First-principles data

Calculations on Al4P2AsSb (Cm) with DFT-r2SCAN yield a V/N of 23.2 Å3/atom.

Experimentally, unstrained Mo5Si3 (I4/mcm) has a volume of 14.17 Å³/atom (diffraction). Calculations on Mo5Si3 (P63/mcm) (-2% uniaxial strain along [0001]) with DFT-PBE yield a V/N of 14.5 Å3/atom.

With PET-OMAD-S (machine-learned potential), we obtain for Sn5SbAs6 (Cm) (+1% biaxial strain in the (100) plane) a V/N of 24.8 Å3/atom.

Calculations on Zr4Sn2CN (P-3m1) with PET-OMat-S (machine-learned potential) yield a V/N of 17.8 Å3/atom.

With DFT-PBEsol, we obtain for Pb2TiSnO6 (Pmm2) (at 2 GPa) a V/N of 12.9 Å3/atom.

Calculations on MnCoPt2O6 (Cmmm) with PBE+U yield a V/N of 11.6 Å3/atom.

When unstrained Mo2N (I41/amd) is measured, the volume is 11.76 Å³/atom (diffraction). With PET-OMat-S (machine-learned potential), we obtain for tetragonal Mo2N (+2% biaxial strain in the (110) plane) a V/N of 12.3 Å3/atom.

Calculations on Mo6GaAs (Pm-3) (+1% biaxial strain in the (001) plane) with DFT-PBE yield a V/N of 15.5 Å3/atom.

Calculations on Ta3NbCo8 (P3m1) with DFT-PBEsol yield a V/N of 12.2 Å3/atom.

With SevenNet-0+D3(BJ) (machine-learned potential), we obtain for TiSiO4 (F-43m) (+0.75% biaxial strain in the (001) plane) a V/N of 20.8 Å3/atom.

With DFT-PBE, we obtain for InSe (P63/mmc) a V/N of 26.4 Å3/atom.

When MnGeO3 (Pbca) is measured, the volume is 12.07 Å³/atom (diffraction). Calculations on ilmenite-type MnGeO3 with PBE+U yield a V/N of 11.1 Å3/atom.